Simulation summary

| compound | space group | case | measured | functional | volume [Å³ per atom] |
|---|---|---|---|---|---|
| wurtzite CdSe | P63mc | - | volume 28.05 Å³/atom (diffraction) | AM05 | 28.7 |
| WC-type MoP | - | uniaxial strain ∥ [0001]: +1.6% | unstrained MoP (P-6m2): volume 14.35 Å³/atom (diffraction) | AM05 | 14.1 |
| sphalerite ZnSe | - | +1% equibiaxial strain in (110) | unstrained ZnSe (F-43m): volume 22.55 Å³/atom (diffraction) | DFT-PBEsol | 22.6 |
| BeTe | F-43m | - | - | DFT-r2SCAN | 22.6 |
| beta-cristobalite SiO₂ | I4̄2d, tetragonal | +1% equibiaxial strain in (001) | unstrained SiO2 (P3221): volume 12.57 Å³/atom (diffraction) | PET-OMAD-S+D3(BJ) (machine-learned potential) | 14.7 |
| perovskite CsCaF₃ | - | - | - | MS2 | 18.7 |
| zinc-blende AlAs | F4̄3m, cubic | - | volume 22.67 Å³/atom (diffraction) | revPBE | 23.8 |
| 6H-SiC | - | P63mc configuration 1 prior to optimization | volume 10.36 Å³/atom (6-layer polytype, diffraction) | RPBE | 10.7 |
| thallium tantalum sulfide Tl₃TaS₄ | I4̄3m, cubic | - | volume 28.20 Å³/atom (diffraction) | DFT-PBEsol | 27.4 |
| SiGe | P6̄m2, hexagonal | -2.4% equibiaxial strain in (101̄0) | - | BLYP | 22.6 |
| Ti-W-Ir-Cu compound TiWIrCu | P4mm, tetragonal | - | - | DFT-PBEsol | 14.3 |
| hexagonal GaN | - | -2% equibiaxial strain in (0001) | unstrained GaN (P63mc): volume 11.52 Å³/atom (diffraction) | Tersoff (force field) | 11.1 |
| cadmium chloride CdCl₂ | R3̄m, rhombohedral | - | volume 24.94 Å³/atom (diffraction) | r²SCAN+D3(BJ) | 24.7 |
| Ru-Mo compound RuMo | R3̄m, rhombohedral | - | - | RPBE | 15.1 |
| wurtzite AlN | P6₃mc, hexagonal | -1% equibiaxial strain in (0001) | unstrained AlN (P63mc): volume 10.43 Å³/atom (diffraction) | DFT (LDA) | 10.1 |
| RuO2 | P42/mnm | at 1.5 GPa | RuO2 (P42/mnm) at ambient pressure: volume 10.45 Å³/atom (diffraction) | DFT-PBE | 10.6 |
| scandium aluminum nitride ScAlN₂ | P4/mmm, tetragonal | uniaxial strain ∥ [110]: -1.5% | - | DFT-PBEsol | 9.8 |
| sphalerite ZnTe | - | -2.4% equibiaxial strain in (001) | unstrained ZnTe (F-43m): volume 28.22 Å³/atom (diffraction) | LAK | 29.4 |
| gallium aluminum phosphide Ga₂AlP₃ | I4̄m2, tetragonal | - | - | DFT (LDA) | 19.8 |
| thallium bismuth sulfide TlBiS₂ | R3̄m, rhombohedral | under an applied pressure of 2 GPa | TlBiS2 (R-3m) at ambient pressure: volume 26.59 Å³/atom (295 K, diffraction) | DFT-PBEsol | 25.1 |
| magnesium zinc oxide MgZnO₂ | R3̄m, rhombohedral | +3% equibiaxial strain in (0001) | - | DFT-PBEsol | 9.9 |
| nickel tin telluride Ni₃Sn₂Te₂ | R3̄m, rhombohedral | - | - | DFT-r2SCAN | 19.3 |
| Ti-Al-Ru compound TiAl₂Ru₃ | P4/mmm, tetragonal | - | - | DFT-PBEsol | 13.5 |
| villiaumite (NaF) | - | uniaxial strain ∥ [110]: -1% | unstrained NaF (Fm-3m): volume 12.49 Å³/atom (341 K, diffraction) | PBE+D3 | 12.6 |
| Cd₂ZnS₂Se | I4̄m2, tetragonal | - | - | DFT-PBEsol | 23.8 |
| AuLi | P63/mmc | - | - | DFT-r2SCAN | 18.5 |
| HfSiC₂ | P4̄m2, tetragonal | uniaxial strain ∥ [100]: -3% | - | PET-OMat-S+D3(BJ) (machine-learned potential) | 12.7 |
| NaTl-type LiZn | - | - | volume 15.14 Å³/atom (diffraction) | DFT-PBE | 14.6 |
| nickeline (NiAs) | - | - | volume 14.07 Å³/atom (diffraction) | DFT (LDA) | 13.5 |
| 2H-MoSSe | P6₃mc, hexagonal | - | - | PET-MAD-S 1.6+D3(BJ) (machine-learned potential) | 19.1 |
| hafnium titanium carbide HfTi₂C₃ | P3̄m1, trigonal | - | - | DFT-PBE | 10.9 |
| LiBaBi | P63/mmc | - | - | DFT (LDA) | 31.2 |